Compound; Space group; Case; Functional; Remark; Result; experiment
C10H10Cl2HgN6O2; P-1; -; r2SCAN+rVV10; -; "principal EFG component V_zz at the Hg site -21.1 ×10²¹ V/m²; Hg-site field-gradient asymmetry parameter 0.61; Hg quadrupolar coupling constant C_Q (absolute value) 198 MHz; highest pure quadrupole resonance frequency of mercury 105 MHz"; -
bcc Li; -; -; rev-vdW-DF2; -; "aggregate shear modulus 4.39 GPa; Young's modulus (isotropic average) 11.9 GPa; Poisson's ratio of a randomly oriented polycrystal 0.356; elastic constant C11 14.7 GPa; elastic constant C12 13.2 GPa; elastic constant C13 13.2 GPa"; shear modulus 4 GPa (298 K, Hill average of elastic constants measured by nanoindentation), Young's modulus 10.7 GPa (298 K, Hill average of elastic constants measured by nanoindentation), Poisson's ratio 0.381 (acoustic pulse-echo), C11 13.42 GPa (bcc, single crystal, 298 K, adiabatic), C12 11.44 GPa (bcc, single crystal, 298 K)
ZrSe₂/BiITe heterobilayer; -; -; r2SCAN+rVV10 with HSE06 band edges; this method failed a lab check: barrier for holes; valence band discontinuity ΔE_v (positive if higher in BiITe) 0.210 eV; -
SrIrIn₄; Pmma; -; r2SCAN+SOC; The undoped crystal's own electrons and holes change the coefficient by 10 μV/K or more up to 10²¹ per cm³ at 300 K, up to 10²¹ at 600 K and up to 10²¹ at 900 K, and the second set's often at heavier doping and lower temperature too. Those values hang on the overlap, and on giving electrons and holes the same relaxation time; "Seebeck coefficient along c at zero doping and T = 300 K 1 μV/K; Seebeck coefficient along c at zero doping and T = 600 K 1 μV/K"; -
NiPdPt₄; P4/mmm; -; r2SCAN+SOC; -; "magnetic anisotropy constant K -2.28 MJ/m³; magnetocrystalline anisotropy energy -1.2 meV per magnetic atom"; -
La₃BCCl₃; P1̄; -; r2SCAN; -; worst-axis ρ_0λ 581 ×10⁻¹⁶ Ω m²; -
Nb₅Rh₆Au; Immm; 197Au Mössbauer spectroscopy; r2SCAN; -; "gold quadrupole splitting Δ 0.49 mm/s; principal EFG component V_zz at the Au site 4.51 ×10²¹ V/m²; Au-site field-gradient asymmetry parameter 0.32"; -
Ir₂Pd₃; R3̄m; 193Ir Mössbauer spectroscopy; r2SCAN; -; "iridium quadrupole splitting Δ 0.75 mm/s; principal EFG component V_zz at the Ir site 4.84 ×10²¹ V/m²; Ir-site field-gradient asymmetry parameter 0.00"; -
C₁₄H₁₃N₃O₄S₂; P1̄; -; r2SCAN+rVV10 shifted to the HSE06 gap; -; reciprocal dispersive power 6.9; -
CrFe₄Co; P4/mmm; -; r2SCAN+SOC; -; "magnetic anisotropy constant K -0.25 MJ/m³; magnetocrystalline anisotropy energy -0.018 meV per magnetic atom"; -
Ca₂Co₂Ga₃; C2/m; -; r2SCAN; -; C22 119 GPa; -
olivine-type Ca₂GeO₄; -; germanium self-interstitial, under the most favorable growth conditions for the defect; r2SCAN with HSE06 band edges; further charges may be stable; ΔE_f(q = +1) with the Fermi energy at the VBM 0.41 eV; -
NdBiI₆; C2; -; HSE06; 4f levels left out; "calculated E_g (with SOC) 2.50 eV; calculated spin-orbit-corrected direct band-gap energy 2.64 eV"; -
Sc₄FeGa₃; P4/mmm; -; r2SCAN; -; universal elastic anisotropy (A_U) 1.7; -
NbMnGe; I4/mmm; -; r2SCAN+SOC; -; "magnetic anisotropy constant K 0.53 MJ/m³; magnetocrystalline anisotropy energy 0.15 meV per magnetic atom; μ₀H_K 2.0 T; magnetic hardness parameter 1.23; BH_max limit 88 kJ/m³"; -
Nb(110) bonded to orthorhombic perovskite-structured NaTaO₃(010); -; -; r2SCAN+rVV10; -; metal–substrate distance 2.39 Å; -